Calculated properties

Compound, Space group, Case, Functional, Remark, Formation energy from the elements [eV atom⁻¹], experiment
WSSe, P-6m2, P-6m2 order with 7% unlike pairs, PBE+D3(BJ), -, -0.74, -
PdCo3, P4/mmm, -, GGA-PBEsol, -, 0.06, -
hexagonal nickel antimonide, -, -, GGA-PBE, doubtful: it includes the strain energy of another functional's geometry, -0.11, "formation enthalpy = -66.2 kJ/mol, or -0.343 eV/atom (NiAs type, 298 K)"
MoSe2 (molybdenum diselenide), -, atomically thin sheet, GGA-PBE, -, -0.58, -
ordered CoNiSi0.5Ge0.5, P3m1, -, LDA, -, -0.33, -
IrMnTi2, P4/mmm, -, r²SCAN, doubtful: it includes the strain energy of another functional's geometry, -0.67, -
HfZr2GeO8, Pmm2, -, GGA-PBEsol, -, -2.99, -
ordered InSe0.5S0.5, R3m, -, LDA, -, -0.54, -
beta-brass (ZnCu), Pm-3m, -, GGA-PBEsol, -, -0.10, "formation enthalpy = -23.45 kJ/mol (β′, 298 K)"
zinc blende aluminum phosphide, -, -, LAK, -, -0.76, "formation enthalpy = -166.5 kJ/mol (single crystal, 298 K)"
ordered Na0.5Li0.5Mn2S4, F-43m, -, MACE-MPA-0 (machine-learned potential), -, -0.71, -
tetragonal BaTiO3, P4mm, -, SevenNet-l3i5 (machine-learned potential), -, -3.09, "formation enthalpy = -1660 kJ/mol (298 K, Barin's thermochemical tables)"
ZrGa2PbO6, R32, -, revPBE, doubtful: it includes the strain energy of another functional's geometry, -1.72, -
ErS2, P4/nmm, -, GGA-PBEsol, -, -1.69, -
ordered WS1.25Te0.75, Pm, -, PBE+D3(BJ), -, -0.56, -
NbTa3Si4, Pmm2, -, GGA-PBE, doubtful: it includes the strain energy of another functional's geometry, -0.30, -
L12-ordered PtFe3, -, -, GGA-PBE, -, -0.09, -
sillimanite (Al2SiO5), Pnma, -, MACE-MPA-0 (machine-learned potential), -, -3.10, "formation enthalpy = -623.7 kcal/mol (sillimanite, 298 K)"
C14 Mg2Ca, -, -, MACE-MPA-0 (machine-learned potential), -, -0.12, "formation enthalpy = -40.2 kJ/mol (Laves phase, 298 K, Sn solution calorimetry)"
InCdScO4, Imma, -, GGA-PBE, -, -2.13, -
SnSiO4, Cc, -, MACE-MPA-0 (machine-learned potential), -, -2.21, -
SnTaSr2O6, P4/mmm, -, GGA-PBEsol, -, -2.57, -
ZnPb6Se7, R-3m, -, GGA-PBEsol, -, -0.50, -
ordered Mg0.25Zn0.75Se, R3m, -, LDA, -, -0.79, -